Ti2N2S in Cmc21, -2% uniaxial strain along [001]
functional: SevenNet-l3i5 (machine-learned potential)
E_strained − E_unstrained: 1.012 meV atom⁻¹
σ_uniaxial (tensile > 0): -0.855 GPa

La2Si2O7 in Fd-3m
functional: MACE-MPA-0 (machine-learned potential)
ΔHf: -3.02 eV/atom

C6H4BrNO in P21, P = 8 GPa
functional: r2SCAN+D4
V/N: 8.9 Å³/atom
experimental value: C6H4BrNO (P21) at ambient pressure: volume 11.84 Å³/atom (100 K, diffraction)

Ge3Mn2PtSc3 in Amm2, ferromagnetic (010) planes stacked antiferromagnetically
functional: DFT (PBEsol)
net magnetic moment μ: 0.00 μB/atom